| Crystal | Space group | Case | Method | Result | experiment |
|---|---|---|---|---|---|
| tetragonal AgCuAl2 | P4mm | Li at the Ag position, x_Li = 25% | rev-vdW-DF2 | lattice constant a 2.799 Å; lattice constant c 7.714 Å; mean distance from the doped site to its 12 nearest neighbours 2.802 Å; change in volume per atom -0.832 % | - |
| orthorhombic NbZrZn2 | Cmm2 | - | DFT-PBE | lattice constant a 4.158 Å; lattice constant b 4.145 Å; lattice constant c 8.111 Å; density 7.482 g/cm³; mean distance to the nearest neighbour 2.775 Å; mean distance from Nb to its 12 nearest neighbours 2.977 Å | - |
| orthorhombic titanium dioxide | Pnma | vanadium at the Ti position, site fraction 1/8 | DFT-PBE | lattice constant a 5.931 Å; lattice constant b 3.745 Å; lattice constant c 9.109 Å; mean distance from the doped site to its 5 nearest neighbours 1.879 Å; change in volume per atom -1.217 % | - |
| hexagonal Ge3Si3N8 | P-6 | Sb at the Ge position, site fraction 1/6 | DFT-PBEsol | lattice constant a 7.913 Å; lattice constant c 3.030 Å; mean distance from the doped site to its 4 nearest neighbours 2.052 Å; change in volume per atom 2.953 % | - |
| delafossite copper indium oxide | - | Sn at the In position, x_Sn = 14.3% | DFT-PBEsol | lattice constant a 3.317 Å; lattice constant c 17.39 Å; mean distance from the doped site to its 6 nearest neighbours 2.120 Å; change in volume per atom 0.927 % | - |
| hexagonal tantalum diselenide | P6_3/mmc | - | PBE+D3(BJ) | lattice constant a 3.422 Å; lattice constant c 12.67 Å; density 8.756 g/cm³; mean distance to the nearest neighbour 2.595 Å; mean spacing of the layers 6.337 Å | a = 3.437, c = 12.8 Å (powder XRD), density 8.669 g/cm³ (2H) |
| hexagonal LaCrGe3 | P6_3/mmc | - | DFT-PBE | lattice constant a 6.211 Å; lattice constant c 5.758 Å | a = 6.2, c = 5.766 Å (295 K, diffraction) |
| hexagonal titanium monosulfide | P-6m2 | - | DFT-PBEsol | lattice constant a 3.223 Å; lattice constant c 3.188 Å; density 4.628 g/cm³; mean distance to the nearest neighbour 2.450 Å; shortest distance between two atoms 2.450 Å | a = 3.287, c = 3.21 Å (powder); TiS (rhombohedral, high temperature form): density 4.5 g/cm³ |
| Sn3SiGe4 | P3m1 | - | DFT-PBE | lattice constant a 4.259 Å; lattice constant c 14.21 Å | - |
| orthorhombic WMoN2 | Pmc2_1 | - | DFT-PBEsol | lattice constant a 2.837 Å; lattice constant b 4.933 Å; lattice constant c 5.672 Å | - |
| rhombohedral PbCdTe2 | R-3m | Bi at the Pb position, site fraction 1/7 | DFT-PBE | lattice constant a 4.509 Å; lattice constant c 21.71 Å; mean distance from the doped site to its 6 nearest neighbours 3.201 Å; change in volume per atom 0.004 % | - |
| orthorhombic LiTi2O4 | Imm2 | - | DFT-PBEsol | lattice constant a 3.798 Å; lattice constant b 4.016 Å; lattice constant c 8.983 Å | - |
| příbramite (CuSbSe2) | Pnma | - | DFT-PBE | lattice constant a 6.462 Å; lattice constant b 4.045 Å; lattice constant c 15.04 Å; density 5.799 g/cm³; mean distance to the nearest neighbour 2.478 Å; shortest distance between two atoms 2.418 Å | - |
| tetragonal ZrHf3Se8 | P-4m2 | Cl at the Se position (site 1 of 4), x_Cl = 12.5% | DFT (r2SCAN) | lattice constant a 5.236 Å; lattice constant c 11.32 Å; mean distance from the doped site to its 3 nearest neighbours 2.728 Å; change in volume per atom -2.660 % | - |
| Heusler LuAu2In | - | - | DFT-PBEsol | lattice constant a 6.810 Å; density 14.38 g/cm³; mean distance to the nearest neighbour 2.949 Å; mean distance from Au to its 8 nearest neighbours 2.949 Å | a = 6.822 Å |
| hexagonal WMoS2Te2 | P-6m2 | Nb at the Mo position, site fraction 1/4 | PBE+D3(BJ) | lattice constant a 3.317 Å; lattice constant c 12.81 Å; mean distance from the doped site to its 6 nearest neighbours 2.469 Å; change in volume per atom 0.089 % | - |